Formula & Space group & Case & Theory & Enthalpy of formation [eV per atom] & lab value \\
\hline
Na$_{3}$PtAu$_{11}$Pb$_{3}$ & P3m1, #156 & - & r2SCAN meta-GGA & -0.19 & - \\
CsNaPd$_{4}$P$_{4}$ & Pmc2$_{1}$, #26 & - & r2SCAN meta-GGA & -0.54 & - \\
BaNiRuP$_{2}$ & P4/nmm, #129 & - & r2SCAN+rVV10 & -0.98 & - \\
LiMg$_{6}$Zn$_{2}$ScO$_{10}$ & C2/m, #12 & - & r2SCAN meta-GGA & -2.73 & - \\
Mn$_{3}$Fe$_{6}$Ga$_{3}$Ge$_{2}$ & Cmcm, #63 & - & r2SCAN meta-GGA & -0.05 & - \\
BaZnBr$_{4}$ & I4$_{1}$/a, #88 & - & r2SCAN meta-GGA & -1.78 & - \\
LiBr·H2O & Cmcm & - & r2SCAN meta-GGA & -1.36 & formation enthalpy = -662.4 kJ/mol for LiH2BrO (powder, 298.15 K, National Bureau of Standards evaluation of thermochemical measurements) \\
double perovskite LiLa$_{2}$NbO$_{6}$ & - & - & r2SCAN meta-GGA & -3.32 & - \\
zinc pyrophosphate (Zn$_{2}$P$_{2}$O$_{7}$) & Pmn2$_{1}$, #31 & - & r2SCAN meta-GGA & -2.15 & Zn2P2O7 (C2/c): formation enthalpy = -600 kcal/mol (single crystal, 298.15 K) \\
titanyl bromide (TiOBr$_{2}$) & C2, #5 & - & r2SCAN+rVV10 & -2.06 & - \\
Co2Ni2Si8H & P4mm & no spin & r2SCAN meta-GGA & -0.27 & - \\
Ti$_{2}$CuCd & P4/mmm, #123 & - & r2SCAN meta-GGA & -0.06 & - \\
La2Os & Pnnm & - & DFT (PBE) & -0.09 & - \\
ScIrSn & P$\bar{6}$2m, #189 & - & r2SCAN meta-GGA & -0.85 & - \\
praseodymium oxytelluride (Pr$_{2}$O$_{2}$Te) & I4/mmm, #139 & - & r2SCAN meta-GGA & -3.16 & - \\
ZrSnO$_{4}$ & P2/c, #13 & - & r2SCAN meta-GGA & -2.77 & - \\